Calculated properties

ordered InCl0.5I0.5 [P4/mmm, #123]
functional: r²SCAN
average volume per atom: 38.3 Å³/atom

ordered Ta0.75Nb0.25C [C2/m, #12], (001) plane strained biaxially by +3%
functional: WC
density of states N(E) averaged over approximately E_F ± 0.2 eV: 0.356 states/eV per atom

As5 Ga5 In1 Sb1 [P3m1, #156]
functional: PBEsol
ρ: 5.403 g cm⁻³
average distance from each atom to its closest neighbor: 2.473 Å
a-axis length: 4.109 Å
unit-cell edge length c: 20.17 Å
average nearest-neighbor distance at the 4-coordinate Sb site: 2.633 Å

ordered In0.5Ga0.5Sb [R-3m, #166]
functional: vdW-DF-cx
density of states N(E) averaged over approximately E_F ± 0.2 eV: 0.605 states/eV per atom
⟨v_F⟩: 8.738 10⁵ m/s

BiFeO3 [P4mm], +1.5% biaxial strain in the (001) plane
functional: rev-vdW-DF2
magnetic moment: 0.00 μB per atom
observed: BiFeO3 (perovskite): saturation moment per atom 0.01 μB (in a saturating field, 5 K, weak ferromagnetism of canted antiferromagnet, epitaxial film, SQUID magnetometry)

HfO2 [P42/nmc], -0.5% uniaxial strain along [001]
functional: PET-OMat-S (machine-learned potential)
average volume per atom: 11.2 Å³/atom
observed: unstrained HfO2 (P21/c): volume 11.53 Å³/atom (diffraction)

half-Heusler DyPtBi
functional: PBEsol
remark: not the ground state
magnetic moment: 1.61 μB per atom

O3 Tl4, nanosheet, under an in-plane biaxial strain of -2%
functional: PBEsol
electron affinity: 3.53 eV

tetragonal GeO2, Pnnm before geometry optimization
functional: PBE+D3(BJ)
theoretical energy gap: 1.24 eV
observed: band gap 4.68 eV (rutile, 10 K, optical absorption)

Al1 Ga1 S1 Se3 Tl2 [P3m1, #156]
functional: LDA
remark: doubtful: it includes the strain energy of another functional's geometry
ΔE_f: -0.40 eV atom⁻¹

ordered Si0.5Ge0.5 [P3m1, #156], +2% strain along [0001], no Poisson relaxation
functional: PET-OMAD-S (machine-learned potential)
strain energy per atom: 3.936 meV per atom
stress along the uniaxial loading direction (positive for tension): 2.893 GPa

N1 O2 Sr1 Ta1 [Pmm2, #25]
functional: HSE06@PBE
theoretical energy gap: 2.10 eV
observed: N1 O2 Sr1 Ta1 (perovskite, I4/mcm): optical gap 2.1 eV (powder, from absorption onset wavelength, diffuse reflectance)

Al2 Cu9 Ru1 [P-3m1, #164], under 5 GPa
functional: r²SCAN
density of states N(E) averaged over approximately E_F ± 0.4 eV: 0.444 states/eV per atom

S1 Se3 Ti1 W1 [P3m1, #156], (0001) plane strained biaxially by -1.5%
functional: LDA
density of states N(E) averaged over approximately E_F ± 0.2 eV: 0.259 states/eV per atom

Bi1 Mg1 Sb1 Sc1 [P4/nmm, #129]
functional: PET-OMat-S (machine-learned potential)
Voigt–Reuss–Hill shear modulus: 22.46 GPa
Young's modulus E in the Hill approximation: 58.53 GPa
elastic tensor component C11: 79.11 GPa
elastic tensor component C12: 49.80 GPa
elastic tensor component C13: 27.21 GPa
elastic tensor component C33: 81.43 GPa

trigonal Se [P3221], +1.6% uniaxial strain along [11-20]
functional: PET-MAD-S 1.6+D3(BJ) (machine-learned potential)
remark: doubtful: it relaxed to a cell whose proportions differ from the given one's by over 8%
average volume per atom: 27.8 Å³/atom
observed: unstrained Se (P3121): volume 27.26 Å³/atom (diffraction)